Simulation summary

## Ru
PBEsol+SOC results
mean density of states in a window of roughly ±0.2 eV centred on E_F: 0.775 states/eV per atom
average Fermi velocity: 6.959 10⁵ m/s

## BaMnSb2 [I4/mmm]
PBE results
remark: not the ground state
mean density of states in a window of roughly ±0.2 eV centred on E_F: 0.765 states/eV per atom
spin polarization around the Fermi energy: -21.08 %
largest single-site spin moment (m_max): 3.858 Bohr magnetons
observed: ordered moment 3.95 μB (for Mn, at 4 K, by neutron diffraction, on a single crystal)

## Hg₂Au₂Ca₃Sr₃ [Amm2]
PBE results
remark: doubtful
mean density of states in a window of roughly ±0.2 eV centred on E_F: 0.563 states/eV per atom

## HfTi₂BaO₆ [P4/mmm]
PBEsol results
mean density of states in a window of roughly ±0.2 eV centred on E_F: 0.450 states/eV per atom